{"formula": "hexagonal KSrSiO3F", "sg": "No. 187", "xc": "DFT (LDA)", "calculated band gap [eV]": 2.87}
{"formula": "tetragonal In3P2Sb", "sg": "No. 139", "case": "under 2 GPa pressure", "xc": "DFT-HSE06", "calculated band gap [eV]": 0.00}
{"formula": "CH4N2Se", "sg": "Pmc21", "xc": "PBE0", "calculated band gap [eV]": 4.76}
{"formula": "monoclinic MnSn2O2Cl2", "sg": "No. 12", "case": "↑↑↓ spin order", "xc": "DFT (LDA)", "calculated band gap [eV]": 0.83}
{"formula": "hexagonal Hf6CoS2", "sg": "No. 189", "xc": "DFT-HSE06", "calculated band gap [eV]": 0.00}
{"formula": "tetragonal Sr4Li3AgTe4F4", "sg": "No. 121", "case": "-3% uniaxial deformation along [110]", "xc": "CAM-B3LYP", "calculated band gap [eV]": 6.01}
{"formula": "BaPdF5", "sg": "Immm", "xc": "DFT-r2SCAN", "calculated band gap [eV]": 0.00}
{"formula": "triclinic C6H9N5Pd", "sg": "No. 2", "case": "under 4 GPa pressure", "xc": "HSE06+D3(BJ)", "calculated band gap [eV]": 4.35}
{"formula": "Fe6PtPd", "sg": "Fm-3m", "xc": "v2-sregTM", "calculated band gap [eV]": 0.00}
{"formula": "tetragonal Ti2ZrCo3", "sg": "No. 123", "xc": "DFT (LDA)", "calculated band gap [eV]": 0.00}
{"formula": "rhombohedral Ti3Ru4Zn", "sg": "No. 166", "xc": "HISS", "calculated band gap [eV]": 0.00}
{"formula": "CsSn2Br5", "sg": "I4/mcm", "case": "+3% uniaxial strain along [110]", "xc": "DFT-r2SCAN", "calculated band gap [eV]": 2.68, "measured": "unstrained CsSn2Br5 (I4/mcm): optical gap = 3.3 eV (powder, diffuse reflectance)"}
{"formula": "tetragonal Ti2CoPt2CuAl2", "sg": "No. 115", "case": "applied [001]–[100] shear of +3%", "xc": "DFT-r2SCAN", "remark": "not the ground state", "calculated band gap [eV]": 0.00}
{"formula": "PdS6Br2", "sg": "P-1", "case": "+1% uniaxial strain along [001]", "xc": "SOGGA11-X", "calculated band gap [eV]": 4.02}
{"formula": "triclinic C19H14F6N2", "sg": "No. 2", "case": "under 1 GPa pressure", "xc": "HSE06+D3", "calculated band gap [eV]": 2.60}
{"formula": "tetragonal HfRh4In2Si", "sg": "No. 123", "case": "+2% equibiaxial strain in (001), other strain components zero", "xc": "DFT-HSE06", "calculated band gap [eV]": 0.00}